{"compound": "NaCa2Ta3O10", "space_group": "P4/mmm", "method": "DFT-PBE", "heat of formation [eV atom⁻¹]": -2.8}
{"compound": "WC-type niobium(III) nitride", "method": "DFT (LDA)", "volume per atom [Å3/atom]": 11, "experimental value": "volume = 10.44 Å³/atom (diffraction)"}